Simulation summary

[MACE-MPA-0 (machine-learned potential)] ordered PbZr0.5Hf0.5O3 (space group No. 25), (001) biaxial strain, ε = -2%: strain-induced change in total energy = 7.138 meV per atom, half-trace of the in-plane stress tensor (compression negative) = -3.524 GPa
[PET-OMat-S (machine-learned potential)] ZrO2 (space group No. 137): volume = 11.6 Å^3/atom; vs experiment: volume = 11.16 Å³/atom (diffraction)
[PET-MAD-S 1.6 (machine-learned potential)] LiSc (space group Pm-3m): longitudinal wave speed c_L in a polycrystal = 6.473 km/s, transverse sound velocity v_t of the polycrystalline aggregate = 3.312 km/s, θ_D^el = 399.1 K
[GGA-PBE] MnFeNi6 (space group P4/mmm), +0.75% biaxial strain in the (001) plane: net spin moment = 1.24 μ_B/atom
[r²SCAN] LaYOsMg (space group F-43m): volume = 23.8 Å^3/atom
[MACE-MPA-0 (machine-learned potential)] Hf6CO (space group No. 149): lowest Γ-point phonon frequency excluding acoustic modes (imaginary reported as negative) = 59.90 cm^-1
[PBE+U] LiTi2VF11 (space group No. 12): a = 8.683 Å, length of lattice vector b = 6.501 Å, c-axis length = 7.535 Å, angle between the a and c axes of the conventional cell = 116.5 degrees
[SCAN] HfTa2Si6 (space group C222), +1.6% biaxial strain in the (010) plane: density of states N(E) averaged over approximately E_F ± 0.2 eV = 0.213 states/eV per atom
[PET-OMat-S (machine-learned potential)] Pb3SnRu2O9 (space group No. 123), +4.5% biaxial (001) strain at constant perpendicular cell length: strain-induced change in total energy = 49.21 meV per atom, half-trace of the in-plane stress tensor (compression negative) = 11.76 GPa
[PET-OMat-S (machine-learned potential)] Ni7Si4 (space group No. 187), (0001) biaxial strain, ε = +3%: strain-induced change in total energy = 25.62 meV per atom, half-trace of the in-plane stress tensor (compression negative) = 11.49 GPa
[vdW-DF-cx] ordered Sn0.25Ge0.75 (space group No. 156), +1.5% biaxial (11-20) strain at constant perpendicular cell length: density of states N(E) averaged over approximately E_F ± 0.2 eV = 0.078 states/eV per atom, strain-induced change in total energy = 4.672 meV per atom, half-trace of the in-plane stress tensor (compression negative) = 1.750 GPa
[AM05] Sr2HfFeO6 (space group No. 225): density of states N(E) averaged over approximately E_F ± 0.2 eV = 0.371 states/eV per atom, degree of spin polarisation around E_F = -99.99 %, largest atomic spin magnetic moment = 1.695 Bohr magnetons
[GGA-PBE] Ge6O (space group No. 163): volume = 17.9 Å^3/atom
[GGA-PBEsol] WC-type NbN (space group P-6m2), -2.4% biaxial strain in the (10-10) plane: c-axis length = 2.787 Å, mass density = 8.627 g cm⁻³, mean nearest-neighbour distance = 2.180 Å, smallest first-neighbour distance of niobium = 2.180 Å, longest Nb–neighbour distance in the first coordination sphere = 2.203 Å, perpendicular strain ε_⊥ along the (10-10) normal = 1.507 %; vs experiment: unstrained NbN (WC type, P-6m2): a = 2.95, c = 2.772 Å (N-deficient, NbN0.80-NbN0.90); unstrained NbN (fcc, Fm-3m): density = 8.47 g/cm³
[revPBE+D3(BJ)] As8Te9 (space group R-3m): density of states N(E) averaged over approximately E_F ± 0.4 eV = 0.187 states/eV per atom
[PET-OMAD-S (machine-learned potential)] AuPd3 (space group No. 166): volume = 15.1 Å^3/atom
[PET-OMat-S (machine-learned potential)] Ga2Al2Sb3As (space group Pm): volume = 28.4 Å^3/atom
[PET-OMat-S (machine-learned potential)] In8NAs4Sb3 (space group P3m1): second-order elastic constant C44 = 17.41 GPa, Hill-averaged Poisson ratio = 0.363, longitudinal wave speed c_L in a polycrystal = 3.341 km/s, transverse sound velocity v_t of the polycrystalline aggregate = 1.549 km/s, θ_D^el = 166.4 K
[r²SCAN] Ta4Co7Ni (space group No. 12) (remark: doubtful: it includes the strain energy of another functional's geometry): E_f = -0.09 eV/atom
[SCAN] Pb3ZrSn2O9 (space group Amm2): harmonic average of the effective mass of holes over crystal directions = 1.004 mₑ
[LDA] AgAuI2 (space group P3m1) (remark: doubtful: it includes the strain energy of another functional's geometry): E_f = -0.27 eV/atom
[GGA-PBE] CuInSn2P4 (space group I-4) (remark: doubtful: it includes the strain energy of another functional's geometry): E_f = -0.11 eV/atom
[r2SCAN+D3(BJ)] MoSeS (space group C2/m), -2% biaxial strain in the (100) plane: theoretical minimum direct band gap = 1.456 eV
[GGA-PBEsol] rock-salt CdO, uniaxially strained by -0.8% along [110] (remark: without LO-TO splitting): highest Γ-point phonon frequency = 259 cm^-1; vs experiment: unstrained CdO (rocksalt, Fm-3m): highest zone-centre phonon = 262 cm⁻¹ (infrared measurements)
[GGA-PBEsol] NaSb (space group P21/c): VRH shear modulus G = 8.35 GPa, isotropic Young's modulus in the Voigt–Reuss–Hill (VRH) scheme = 22.23 GPa, Hill-averaged Poisson ratio = 0.331, longitudinal wave speed c_L in a polycrystal = 2.827 km/s, transverse sound velocity v_t of the polycrystalline aggregate = 1.423 km/s
[GGA-PBEsol] ZrS (space group No. 129): mass density = 5.913 g cm⁻³, mean nearest-neighbour distance = 2.593 Å, a = 3.577 Å, c-axis length = 5.412 Å, ⟨d_NN⟩ (S site, 14-fold coordination) = 3.107 Å; vs experiment: a = 3.55, c = 6.31 Å (tetragonal)
[HSE06@PBE] KAuSeO6 (space group P312), at 12 GPa: theoretical bandgap = 3.19 eV
[HSE06@PBE] Cs2O (space group No. 166): theoretical minimum direct band gap = 2.340 eV; vs experiment: smallest direct gap = 2.2 eV (powder, 4.2 K, optical absorption)
[GGA-PBEsol] theta-TaN, at p = 3 GPa: density of states N(E) averaged over approximately E_F ± 0.2 eV = 0.035 states/eV per atom
[PW91] CrN (space group I4/mmm): net spin moment = 0.00 μ_B/atom
[MACE-MPA-0 (machine-learned potential)] PdPtNi2O4 (space group No. 12): lowest Γ-point phonon frequency excluding acoustic modes (imaginary reported as negative) = 71.57 cm^-1
[GGA-PBE] Na4Fe3ZnAs4 (space group No. 25), uniaxially strained by -0.5% along [100]: net spin moment = 0.66 μ_B/atom